compound, space group, case, experimental value, theory, remark, result
Li2CaPbO4, "I-42m, tetragonal", -, -, PBEsol, -, formation energy per atom -1.9 eV per atom
ordered Sc0.5In0.5N, "P4/mmm, tetragonal", at 6 GPa, -, PET-OMat-S (machine-learned potential), -, average κ_L at 300 K 17.60 W/(m·K); lattice thermal conductivity κ_⊥ (normal to c) at 300 K 19.24 W/(m·K); lattice thermal conductivity parallel to c (300 K) 14.31 W/(m·K); Tr(κ_L)/3 at 300 K with zero isotopic mass variance 17.61 W/(m·K)
AlB2-type YB2, "P6/mmm, hexagonal", at 6 GPa, YB2 (P6/mmm) at ambient pressure: resistivity 39 μΩ cm (300 K), PBEsol, -, bulk resistivity at room temperature 12 micro-ohm cm
B1 NaF, -, -, "volume 12.44 Å³/atom (303 K, diffraction)", BLYP, -, volume 13 Å3/atom
MgZn, Pmma, -, -, PBE, doubtful: it includes the strain energy of another functional's geometry, enthalpy of mixing ΔH_mix with respect to pure P63/mmc zinc and P63/mmc magnesium -79.39 meV per atom
cubic BAs, "F-43m, cubic", "(001) in-plane biaxial strain of +3%, no out-of-plane cell relaxation", "unstrained BAs (zinc blende, F-43m): smallest direct gap 4.12 eV (300 K, spectroscopic ellipsometry)", GW (G₀W₀@PBE), -, calculated direct band gap 3.720 eV
Ca3GeP, "Pm-3m, cubic", -, -, PET-OMat-S (machine-learned potential), -, G_VRH 22.33 GPa; Hill Young's modulus E_H 55.58 GPa; elastic constant C11 85.13 GPa; elastic constant C12 11.82 GPa; elastic constant C44 15.84 GPa; Hill-averaged Poisson ratio 0.244
ordered Sc0.5Al0.5N, "P-4m2, tetragonal", -0.75% (100) biaxial strain, -, LDA, -, directionally averaged hole effective mass (harmonic mean) 1.857 m_e
cubic CdSe, "F-43m, cubic", -, CdSe (P63mc): hole mass 0.6 m_e (density-of-states), SCAN, -, directionally averaged hole effective mass (harmonic mean) 0.210 m_e
ZnO, "F-43m, cubic", -1.5% [111] uniaxial strain, "unstrained ZnO (P63mc): volume 11.90 Å³/atom (298 K, diffraction)", revPBE, -, volume 13 Å3/atom
ordered In0.5Ga0.5N, "P3m1, trigonal", +2.4% (0001) biaxial strain, -, PBEsol, -, "speed of sound (shear waves, polycrystal) 3.294 km s⁻¹; θ_D^el 455.6 K"
L12 TiPd3, -, -, -, PBEsol, doubtful, density of states within about 0.2 eV of the Fermi energy 0.322 states/eV per atom
NbAlC, P4/nmm, -, -, r2SCAN+SOC, -, formation energy per atom -0.3 eV per atom
LiNiH2, "P4/mmm, tetragonal", -, -, r²SCAN, -, density of states within about 0.4 eV of the Fermi energy 0.203 states/eV per atom
WC-type TaC, -, -, -, PET-OMAD-S (machine-learned potential), without LO-TO splitting, highest phonon wavenumber at q = 0 (without LO–TO splitting) 480 1/cm
ScInSi2O7, C2, -, -, PBEsol, -, "longitudinal sound velocity v_l (polycrystalline) 7.766 km s⁻¹; speed of sound (shear waves, polycrystal) 3.992 km s⁻¹; θ_D^el 584.7 K"
BeTe, F-43m, -, band gap 2.8 eV (indirect), GW (G₀W₀@PBE), -, calculated band gap 2.7 eV
AlB2-type MgB2, -, "(11-20) in-plane biaxial strain of -2.4%, no out-of-plane cell relaxation", "unstrained MgB2 (AlB2 type, P6/mmm): resistivity 10 μΩ cm (300 K, clean sample)", r²SCAN, -, bulk resistivity at room temperature 5 micro-ohm cm
rock-salt SrTe, "Fm-3m, cubic", -, -, PET-OMAD-S (machine-learned potential), without LO-TO splitting, highest phonon wavenumber at q = 0 (without LO–TO splitting) 119 1/cm
B1 CaSe, -, +2.4% (001) biaxial strain, "unstrained CaSe (NaCl type, Fm-3m): band gap 3.85 eV (single crystal, 2 K, indirect, X conduction band to Γ valence band)", LDA, -, calculated band gap 1.9 eV
elpasolite Cs2AgSbCl6, -, at 4 GPa, -, LDA, -, electron effective mass m* 0.34 m_e
B3 BeS, -, at 3 GPa, -, LDA, -, calculated direct band gap 5.478 eV
TiCoAs, "F-43m, cubic", using the TiCoSb cell parameters, -, LDA, -, electron effective mass m* 3.08 m_e
zinc-blende GaP, F-43m, -, "highest zone-centre phonon 367 cm⁻¹ (zinc blende, Raman spectroscopy)", PBEsol, without LO-TO splitting, highest phonon wavenumber at q = 0 (without LO–TO splitting) 355 1/cm
ordered Cd0.5Zn0.5S, "P3m1, trigonal", -, -, PBEsol, -, "elastic constant C33 126.0 GPa; elastic constant C44 19.80 GPa; Hill-averaged Poisson ratio 0.344; longitudinal sound velocity v_l (polycrystalline) 4.630 km s⁻¹; speed of sound (shear waves, polycrystal) 2.259 km s⁻¹; θ_D^el 269.8 K"
KLiTe, "P4/nmm, tetragonal", +1% [001] uniaxial strain, -, LDA, -, calculated direct band gap 2.534 eV
YGa2, "P6/mmm, hexagonal", "(11-20) in-plane biaxial strain of -2.25%, no out-of-plane cell relaxation", -, PBEsol, -, lowest zone-center optical phonon frequency (negative if imaginary) 42.03 1/cm
B2 CaCd, Pm-3m, -, -, PBEsol, -, bulk resistivity at room temperature 11 micro-ohm cm
SrSnGe, P-6m2, -, -, PBEsol, -, density of states within about 0.2 eV of the Fermi energy 0.436 states/eV per atom; mean Fermi speed 7.209 10⁵ m/s; elastic constant C11 53.60 GPa; elastic constant C12 70.93 GPa; elastic constant C13 13.77 GPa; elastic constant C33 53.77 GPa
Zn3CdO4, Pm-3m, -, -, LDA, doubtful: the cell and its end members may not have kept one structure, "energy of mixing ΔE_mix (reference states: CdO and ZnO, both in space group Fm-3m) 109.3 meV per atom"
hcp Zn, "P6_3/mmc, hexagonal", -2.4% (0001) biaxial strain, -, PBEsol, -, out-of-plane strain ε_⊥ for the (0001) orientation 8.221 %
L12 ScPd3, "Pm-3m, cubic", -, volume 15.63 Å³/atom (diffraction), PET-OMAD-S (machine-learned potential), -, volume 15 Å3/atom